Computed values

Calculations on A15 Cr3Ga [Pm-3n] with HSE06 yield a unit cell dimension a of 4.990 angstrom. Experimentally, it has a = 4.645 Å (Cr3Si type).
Calculations on C15 ZrMo$_{2}$ [Fd$\bar{3}$m] with LAK yield a unit cell dimension a of 7.695 angstrom. Experimentally, ZrMo2 (Fd-3m) has a = 7.596 Å (C15).
Calculations on BaNiF$_{4}$ [Cmc2$_{1}$] with HSE06+D3 yield a unit cell dimension a of 4.137 angstrom, a cell length b of 14.456 angstrom and a c of 5.788 angstrom. As measured, it has a = 4.159, b = 14.492, c = 5.808 Å (296 K, diffraction, on the paper's own axes).
With revTPSS, we obtain for Rb$_{2}$CuCl$_{4}$ [Cmce] a unit cell dimension a of 15.791 angstrom, a cell length b of 7.176 angstrom and a c of 7.175 angstrom. Measurements on Rb2CuCl4 (Cmce) find a = 15.534, b = 7.197, c = 7.187 Å (diffraction, on the paper's own axes).
Calculations on CsLaP$_{4}$O$_{12}$ [P2$_{1}$] with r2SCAN+D3 yield a unit cell dimension a of 7.233 angstrom, a cell length b of 9.295 angstrom, a c of 8.827 angstrom and an interaxial angle β of 99.33 degrees.
With PBE, we obtain for A15 Nb$_{3}$Pb [Pm$\bar{3}$n] a unit cell dimension a of 5.372 angstrom. In the lab, Nb3Pb (Pm-3n) shows a = 5.27 Å (diffraction).
Calculations on hexagonal YAlO3 [P63/mmc] with HSEsol yield a unit cell dimension a of 3.431 angstrom and a c of 11.255 angstrom. Experiment gives YAlO3 (P63/mmc) a = 3.68, c = 10.52 Å ((1,0)-type).
With optB86b-vdW, we obtain for In$_{2}$BP$_{3}$O$_{12}$ [P6$_{3}$/m] a unit cell dimension a of 8.187 angstrom and a c of 7.818 angstrom. As measured, it has a = 8.17, c = 7.737 Å (293 K, diffraction).
With RPBE, we obtain for hcp Y [P63/mmc] a unit cell dimension a of 3.701 angstrom and a c of 5.751 angstrom. In experiments on it, a = 3.648, c = 5.732 Å (hcp).
Calculations on Ce3Al [P63/mmc] with PBE0 yield a unit cell dimension a of 7.165 angstrom and a c of 5.442 angstrom. Experimentally, it has a = 7.05, c = 5.462 Å (α, A3).
With PBE0, we obtain for AlB2-type ThSi$_{2}$ a unit cell dimension a of 4.104 angstrom and a c of 4.156 angstrom. In the lab, it shows a = 4.136, c = 4.126 Å (AlB2 type, low-temperature form).
Calculations on CsTbCdSe$_{3}$ [Cmcm] with LAK yield a unit cell dimension a of 4.348 angstrom, a cell length b of 16.147 angstrom and a c of 11.337 angstrom. When it is measured, a = 4.261, b = 15.832, c = 11.11 Å (153 K, diffraction, on the paper's own axes).